GdFeNi2 (P6_3/mmc) | DFT-r2SCAN | volume: 15 Å³ per atom
BaMgTe2O7 (Ama2) | r2SCAN+rVV10 | volume: 14 Å³ per atom; vs experiment: volume = 14.04 Å³/atom (296 K, diffraction)
Sr6La2Al4O15 (Cmc2_1) | DFT-r2SCAN | volume: 14 Å³ per atom
Hg2Hf7O16 (R-3) | DFT-r2SCAN | volume: 12 Å³ per atom
Be2SeS (I-42d) | DFT-HSE06 | volume: 16 Å³ per atom
PtInGa (F-43m) | DFT-r2SCAN | volume: 20 Å³ per atom
KMo3S3 (P6_3/m) | DFT-r2SCAN | volume: 21 Å³ per atom
cupric oxide (CuO) (P4_2/m) | r2SCAN+U | volume: 10 Å³ per atom; vs experiment: CuO (C2/c): volume = 10.11 Å³/atom (diffraction)
ZnPd3O7 (Pnma) | DFT-r2SCAN | volume: 12 Å³ per atom
Ga2Ti3O7 (P2_1/m) | r2SCAN+U | volume: 14 Å³ per atom
Co3Sn4Ge3 (Im-3m) | DFT-r2SCAN | volume: 17 Å³ per atom
AgCuHgZnBr6 (C2) | r2SCAN+rVV10 | volume: 28 Å³ per atom
VRu (P4/nmm) | DFT-r2SCAN | volume: 13 Å³ per atom; vs experiment: VRu (Pm-3m): volume = 13.37 Å³/atom (diffraction)
Na6BP(PO4)2 (Imm2) | r2SCAN+rVV10 | volume: 14 Å³ per atom
ZnBeTe2 (R3m) | DFT-r2SCAN | volume: 26 Å³ per atom
Ag2SeS (P-4m2) | r2SCAN+rVV10 | volume: 24 Å³ per atom
Sr4TlPb3 (Im-3m) | DFT-r2SCAN | volume: 34 Å³ per atom
rhodium vanadate (RhVO4) (P2_1), ISPIN = 1 | r2SCAN+U | volume: 10 Å³ per atom
AgGaSi2P4 (Pc) | r2SCAN+rVV10 | volume: 19 Å³ per atom
Sc3AlO (Pm-3m) | DFT-r2SCAN | volume: 17 Å³ per atom
Mg4In3H2 (I4/mmm) | DFT-PBEsol | volume: 18 Å³ per atom
MgHg4Cd3 (I4/mmm) | DFT-r2SCAN | volume: 23 Å³ per atom
Pd2MoO4 (P2/c) | DFT-r2SCAN | volume: 12 Å³ per atom
Li3AuAl4Te8 (P-4) | DFT-r2SCAN | volume: 30 Å³ per atom